First-principles data

[MACE-MPA-0+D3(BJ) (machine-learned potential)] SSeW [P3m1, No. 156]: mean atomic volume = 19.2 Å³ per atom
[DFT-r2SCAN] Ni: mean atomic volume = 10.5 Å³ per atom; vs expt.: volume 10.94 Å³/atom (293 K, diffraction)
[CHGNet 0.3.0+D3(BJ) (machine-learned potential)] O6SnSr2Ti [I4/m, No. 87], ε_[001] = -0.8%, uniaxial: mean atomic volume = 12.7 Å³ per atom
[DFT-PBEsol] FeCo3 [Pmm2], +1% biaxial strain in the (001) plane: mean atomic volume = 10.8 Å³ per atom
[MEAM (force field)] hcp Ir [P63/mmc], at 20 GPa: mean atomic volume = 13.5 Å³ per atom; vs expt.: Ir (Fm-3m) at ambient pressure: volume 14.15 Å³/atom (diffraction)
[DFT-PBEsol] N2SiZn [R3m, No. 160], ε_biax = -0.8% in the (0001) plane: mean atomic volume = 10.3 Å³ per atom
[DFT-PBEsol] MgPb3Zn2Te6 [P3m1]: mean atomic volume = 36.2 Å³ per atom
[MACE-MPA-0 (machine-learned potential)] In2N5Sc3 [I4/mmm, No. 139]: mean atomic volume = 12.1 Å³ per atom
[DFT-PBEsol] HfO8SiSnZr [Pmmm, No. 47]: mean atomic volume = 11.4 Å³ per atom
[DFT-PBE] MoCrB8 [C2/m], at 6 GPa: mean atomic volume = 7.8 Å³ per atom
[DFT (LDA)] Ge2TiZr [P-6m2, No. 187]: mean atomic volume = 17.1 Å³ per atom
[PET-OMAD-S+D3(BJ) (machine-learned potential)] Cd2Te3Zn [I-4m2, No. 119], ε_[001] = -3%, uniaxial: mean atomic volume = 30.7 Å³ per atom
[DFT-PBEsol] B20 GeRu: mean atomic volume = 14.1 Å³ per atom
[DFT-PBE] LuO3Y [P3m1, No. 156], ε_biax = -1.5% in the (0001) plane: mean atomic volume = 13.3 Å³ per atom
[DFT-PBEsol] WNiSi4 [R-3m], at 2.5 GPa: mean atomic volume = 14.1 Å³ per atom
[MACE-MPA-0 (machine-learned potential)] TaNbAl6 [P4/mmm], +1% biaxial strain in the (001) plane: mean atomic volume = 15.6 Å³ per atom
[r²SCAN+SOC] CuAu-I-type AsGa2Sb, ε_biax = +1% in the (001) plane: mean atomic volume = 26.0 Å³ per atom
[DFT-PBE] Ga3InO6 [Cm, No. 8], ε_[001] = +0.8%, uniaxial: mean atomic volume = 12.0 Å³ per atom
[DFT-PBE] CuZr [Cm, No. 8], ε_biax = -3% in the (010) plane: mean atomic volume = 17.1 Å³ per atom
[MACE-MPA-0 (machine-learned potential)] O6TiZr2 [Immm, No. 71], at a pressure of 6 GPa: mean atomic volume = 10.5 Å³ per atom
[SevenNet-l3i5 (machine-learned potential)] CaHfO6PbZr [F-43m, No. 216]: mean atomic volume = 14.4 Å³ per atom
[DFT-PBEsol] Sc2AsN [Cm]: mean atomic volume = 18.9 Å³ per atom
[DFT-PBEsol] AlO6Sr2Ta [P4/mmm, No. 123]: mean atomic volume = 12.0 Å³ per atom
[DFT (LDA)] CdZnSeTe [P3m1], +1.5% biaxial strain in the (11-20) plane: mean atomic volume = 28.0 Å³ per atom
[PET-OMat-S (machine-learned potential)] MoS5Zr [I4mm, No. 107]: mean atomic volume = 35.5 Å³ per atom
[PET-MAD-S 1.6 (machine-learned potential)] C4HfNbTa2 [Cm, No. 8]: mean atomic volume = 11.4 Å³ per atom
[DFT-PBEsol] LaYPt4Si4 [Cmmm], -1% uniaxial strain along [100]: mean atomic volume = 17.8 Å³ per atom
[MACE-MPA-0 (machine-learned potential)] FeCuMn4O8 [F-43m]: mean atomic volume = 11.3 Å³ per atom
[rev-vdW-DF2] alpha-GeS, ε_biax = -1.5% in the (100) plane: mean atomic volume = 20.3 Å³ per atom; vs expt.: unstrained GeS (Pnma): volume 20.54 Å³/atom (diffraction)
[SevenNet-l3i5 (machine-learned potential)] CaCuHfO4 [I4mm]: mean atomic volume = 11.8 Å³ per atom
[SevenNet-l3i5 (machine-learned potential)] wurtzite MgO: mean atomic volume = 12.2 Å³ per atom; vs expt.: MgO (Fm-3m): volume 9.34 Å³/atom (diffraction)
[DFT-PBEsol] CuTi [R-3m, No. 166]: mean atomic volume = 13.8 Å³ per atom; vs expt.: CuTi (P4/mmm): volume 14.08 Å³/atom (diffraction)